Q: What does DFT-HSE06 give for monoclinic NbPrO4 (C2/c) (remark: 4f levels left out)?
A: The computed smallest direct gap is 5.36 eV.

Task: estimate the DFT-HSE06 result for monoclinic SbSe2 (C2/m).
Answer: computed smallest direct gap 1.29 eV and computed Eg^SOC 1.14 eV

Q: What does DFT-HSE06 give for CaHg3Se4 (P-43m)?
A: The computed smallest direct gap is 0.92 eV and the computed Eg^SOC is 0.81 eV.

Q: What does DFT-HSE06 give for cubic SrZrO3 (Pm-3m)?
A: The computed smallest direct gap is 5.27 eV.

Q: What does DFT-HSE06 give for Cd3In2Te6 (R3)?
A: The computed smallest direct gap is 1.42 eV.

Task: estimate the DFT-HSE06 result for chalcopyrite BeGeP2.
Answer: computed smallest direct gap 1.90 eV, computed Eg^SOC 1.56 eV, crystallographic density Dx 3.43 g/cm3 and ΔE vs. competing phases -39 meV per atom

Task: estimate the DFT-HSE06 result for cubic BiK2RbSe3 (P213).
Answer: computed smallest direct gap 2.99 eV and computed Eg^SOC 2.59 eV

Q: What does DFT-HSE06 give for trigonal HfMn2S6 (P-3m1)?
A: The computed smallest direct gap is 0.69 eV.

Q: What does DFT-HSE06 give for trigonal Cu2BaGeS4 (P3121)?
A: The computed smallest direct gap is 2.37 eV and the computed Eg^SOC is 2.36 eV.
Experiment gives it a band gap of 2.47 eV (powder) and a band gap of 2.49 eV (UV-vis diffuse reflectance).

Q: What does DFT-HSE06 give for trigonal Ge3TeSe2 (P3m1)?
A: The computed smallest direct gap is 0.77 eV and the computed Eg^SOC is 0.69 eV.

Q: What does DFT-HSE06 give for monoclinic Ga2Cu2Te3S (C2)?
A: The computed smallest direct gap is 1.48 eV and the computed Eg^SOC is 1.32 eV.

Q: What does DFT-HSE06 give for rhombohedral Mo2Ba3O9 (R-3c)?
A: The computed smallest direct gap is 4.40 eV, the crystallographic density Dx is 5.98 g/cm3 and the ΔE vs. competing phases is 23 meV per atom.

Q: What does DFT-HSE06 give for orthorhombic AlCa2F7 (Pnma)?
A: The computed smallest direct gap is 9.60 eV.

Q: What does r2SCAN+U+rVV10 give for monoclinic CuGa2Se4O12 (P21/c)?
A: The computed smallest direct gap is 2.39 eV.

Task: estimate the DFT-HSE06 result for Ag2TiO3 (C2/c).
Answer: computed smallest direct gap 2.69 eV and computed Eg^SOC 2.61 eV

Task: estimate the r2SCANh result for beta'-Mo9O26.
Answer: computed smallest direct gap 0.19 eV and crystallographic density Dx 4.27 g/cm3

Q: What does DFT-HSE06 give for orthorhombic Sn2CaO4 (Imma)?
A: The computed smallest direct gap is 2.70 eV.

Q: What does DFT-HSE06 give for tetragonal ordered Mg0.75Zn0.25S (I-42m)?
A: The computed smallest direct gap is 4.22 eV.

Q: What does DFT-HSE06 give for Ag2MgSiSe2S2 (C2)?
A: The computed smallest direct gap is 2.27 eV and the computed Eg^SOC is 2.18 eV.

Q: What does DFT-HSE06 give for 3R-WS2 (R3m)?
A: The computed smallest direct gap is 2.30 eV and the computed Eg^SOC is 1.48 eV.
When it is measured, the smallest direct gap is 2.06 eV (3R, 77 K, A exciton transition energy, exciton binding not added) and the optical gap is 2.07 eV (3R).

Task: estimate the DFT-HSE06 result for GaAlN2 (P3m1).
Answer: computed smallest direct gap 4.21 eV

Q: What does DFT-HSE06 give for orthorhombic ordered SnSe0.5S0.5 (Pmc21)?
A: The computed smallest direct gap is 1.20 eV and the computed Eg^SOC is 0.84 eV.

Task: estimate the DFT-HSE06 result for tetragonal ZnLiAs (P4/nmm).
Answer: computed smallest direct gap 1.70 eV and computed Eg^SOC 1.36 eV
Experimentally, ZnLiAs (F-43m) has a band gap of 1.51 eV (300 K, optical absorption edge) and a band gap of 1.51 eV.

Task: estimate the DFT-HSE06 result for zinc-blende ZnPo.
Answer: computed smallest direct gap 0.47 eV and computed Eg^SOC 0.00 eV